DFT results

HSE06@PBE run on Dion–Jacobson Nb3Ca2CsO10 in P4/mmm finished: theoretical lowest direct bandgap = 4.054 eV [experiment: Nb3Ca2CsO10 (Pna21): band gap 3.65 eV (powder, diffuse reflectance)]
HSE06@PBE run on Cd4SeTe3 in Pm finished: theoretical lowest direct bandgap = 1.216 eV
optB88-vdW run on CdCl2 in R-3m, +4.5% shear strain between [1-100] and [0001] finished: theoretical lowest direct bandgap = 3.353 eV [experiment: unstrained CdCl2 (R-3m): band gap 6.4 eV (single crystal, near-normal-incidence reflectance)]
PBE0@PBE run on Ta2LiKS6 in R3 finished: theoretical lowest direct bandgap = 2.109 eV